With PBE+D3(BJ), we obtain for cubic O₃SnSr (Pm-3m) an atomic volume of 14 Å3/atom. In experiments on O3SnSr (Pnma), the volume is 13.07 Å³/atom (diffraction).
With PET-OMAD-S (machine-learned potential), we obtain for AlB₂In₃N₆ (P31m) an atomic volume of 11 Å3/atom.
With PBE, we obtain for Na₃PSe₄ (P-42₁c) an atomic volume of 25 Å3/atom.
Calculations on CdO₂Pb (P2₁/m) with PBEsol yield an atomic volume of 19 Å3/atom.
With PBEsol, we obtain for Al₂As₃Ga (I-4m2) an atomic volume of 23 Å3/atom.
With PET-OMat-S (machine-learned potential), we obtain for O₄PtRh (Cmmm) an atomic volume of 11 Å3/atom.
Calculations on L12 La3In (Pm-3m) with PBE yield an atomic volume of 33 Å3/atom. In experiments on it, the volume is 32.88 Å³/atom (diffraction).
With r2SCAN+D3(BJ)-ATM, we obtain for HfO₄Si (Cmmm) an atomic volume of 10 Å3/atom. Experimentally, HfO4Si (I41/amd) has a volume of 10.73 Å³/atom (diffraction).
With SevenNet-l3i5 (machine-learned potential), we obtain for C₃GeSi₄ (P-43m) an atomic volume of 13 Å3/atom.
With Stillinger-Weber (force field), we obtain for Cd₃Se₂Te (Cm) an atomic volume of 30 Å3/atom.
With r2SCAN, we obtain for GaAlSb2 (P-4m2) an atomic volume of 29 Å3/atom.
With MACE-MPA-0 (machine-learned potential), we obtain for Cd₅S₂Se₄Zn (R3) an atomic volume of 28 Å3/atom.
With MACE-MPA-0 (machine-learned potential), we obtain for HO₅PZn₂ (P-1) an atomic volume of 11 Å3/atom. When it is measured, the volume is 10.82 Å³/atom (diffraction).
Calculations on InGa2As3 (P3m1) with SevenNet-l3i5 (machine-learned potential) yield an atomic volume of 26 Å3/atom.
Calculations on AlN₄Sc₃ (P-43m) with WC yield an atomic volume of 13 Å3/atom.
Calculations on Al₂ScSi₂Ta (C2) with PET-OMAD-S (machine-learned potential) yield an atomic volume of 16 Å3/atom.
Calculations on AlGaN₂ (P3m1) with PBEsol yield an atomic volume of 11 Å3/atom.
With LDA, we obtain for GeO₄Si (P2₁/c) an atomic volume of 8 Å3/atom.
Calculations on Ge₂Mg₄N₈SiSn (P1) with PBEsol yield an atomic volume of 12 Å3/atom.
Calculations on hexagonal diamond Si (P63/mmc) with LDA yield an atomic volume of 20 Å3/atom. In the lab, Si (Fd-3m) shows a volume of 20.02 Å³/atom (diffraction).
Calculations on SnSiC2 (P-4m2) with PET-MAD-S 1.6 (machine-learned potential) yield an atomic volume of 13 Å3/atom.
With LDA, we obtain for Al₂Ga₃P₅ (Cm) an atomic volume of 20 Å3/atom.
With r2SCAN+D3(BJ), we obtain for GaAl3O6 (R-3) an atomic volume of 9 Å3/atom.
Calculations on Hg₃S₂Se (I-4m2) with PBEsol yield an atomic volume of 27 Å3/atom.